Calculated properties

- KLi2SbS4 (I-42m), +4.5% shear strain between [110] and [001]: DFT (LDA) computed smallest direct gap 2.040 eV
- orthorhombic Ba2SnO4 (barium orthostannate) (Pbam, no. 55), at the lattice parameters of Ba2PtO4: hybrid DFT (HSE06) computed smallest direct gap 4.233 eV
- rhombohedral Rb3Al2GaBi3H3 (R3, no. 146): GW (G0W0 from r²SCAN) computed smallest direct gap 1.048 eV
- orthorhombic Mg3CdO4 (Cmmm, no. 65), pressure: 15 GPa: hybrid DFT (HSE06) computed smallest direct gap 4.648 eV
- Cd5SnS4Te2 (P3m1), on the lattice of Cd5ZnS4Te2: DFT (LDA) (remark: doubtful: the gap is so narrow that the bands may be crossed or inverted) computed smallest direct gap 0.072 eV
- high-pressure δ-vanadium(V) oxide, (010) plane strained biaxially by +4.5%: sX-LDA computed smallest direct gap 2.775 eV [experimental value: unstrained V2O5 (Pmmn): smallest direct gap 2.3 eV (powder, diffuse reflectance)]
- triclinic SO2 (sulphur dioxide) (P1, no. 1), pressure: 0.5 GPa: N12-SX computed smallest direct gap 4.840 eV
- cubic Fr2KYI6 (Fm-3m, no. 225): RS-DDH computed smallest direct gap 5.525 eV
- monoclinic Ca2VAsO7 (Cm, no. 8), -0.5% uniaxial strain parallel to [100]: vdW-DF-cx computed smallest direct gap 3.712 eV
- chalcopyrite AgAlS2 (I-42d), +2.4% biaxial strain in the (110) plane, other dimensions held: DFT (r2SCAN) computed smallest direct gap 2.361 eV [experimental value: unstrained AgAlS2 (I-42d): band gap 3.13 eV (single crystal, room-temperature gap)]
- orthorhombic CdZn3SeTe3 (Amm2, no. 38): HISS computed smallest direct gap 1.497 eV
- rhombohedral ZnPbF6 (R-3, no. 148), uniaxial [1-100] strain of +3%, laterally clamped: GW (G0W0 from r²SCAN) computed smallest direct gap 5.061 eV